Computed values

We ran HSE06 on Zn$_{2}$NH$_{2}$F$_{3}$ in Cmcm, orthorhombic and found that its calculated electronic band gap is 5.00 eV.
We ran r2SCAN on Ga$_{2}$CuCa$_{3}$P$_{3}$S in R-3m, rhombohedral and found that its calculated electronic band gap is 0.00 eV.
When MoO3 in P21212 is calculated with HSE06, the calculated electronic band gap is 2.97 eV. In the lab, MoO3 (Pnma) shows a band gap of 2.8 eV (powder, diffuse reflectance).
When mercury titanate (HgTiO$_{3}$) in C2/m, monoclinic is calculated with r2SCAN, the calculated electronic band gap is 2.32 eV.
We ran r2SCAN on trinickel silicide (Ni$_{3}$Si) in I-4, tetragonal and found that its calculated electronic band gap is 0.00 eV. As measured, Ni3Si (Pm-3m) has a band gap of 0 eV (metallic, no gap).
When HgAlPSe in Pca21 is calculated with HSE06, the calculated electronic band gap is 2.08 eV.
We ran HSE06 on Nb4KrF22 in P-1 and found that its calculated electronic band gap is 5.55 eV.
When TiCoNaO$_{4}$ in P2$_{1}$/m, monoclinic is calculated with r2SCAN, the calculated electronic band gap is 1.78 eV.
We ran r²SCAN+rVV10 on SnLa$_{3}$LiTe$_{3}$ in P2$_{1}$/m, monoclinic and found that its calculated electronic band gap is 0.00 eV.
We ran HSE06 on Cu4GeSiS6 in Pc and found that its calculated electronic band gap is 1.71 eV.
When Mg11InSe8S4 in P1 (no spin) is calculated with HSEsol, the calculated electronic band gap is 1.24 eV.
When Hf24In7Ga8B24 in P-62m is calculated with r2SCAN, the calculated electronic band gap is 0.00 eV.
We ran r2SCAN on Ba$_{3}$NbVO$_{9}$ in P1, triclinic and found that its calculated electronic band gap is 3.77 eV.
When Zn$_{2}$HgSi$_{8}$P$_{2}$ in P-3m1, trigonal is calculated with HSE06, the calculated electronic band gap is 0.68 eV.
When In$_{2}$BiO$_{3}$ClF$_{2}$ in Pbcm, orthorhombic is calculated with r²SCAN+rVV10, the calculated electronic band gap is 2.07 eV.
We ran r²SCANh on pyrochlore iridate Nd$_{2}$Ir$_{2}$O$_{7}$ (remark: 4f levels left out) and found that its calculated electronic band gap is 0.51 eV. In the lab, it shows a band gap of 0.04 eV (pyrochlore, 5 K, optical conductivity).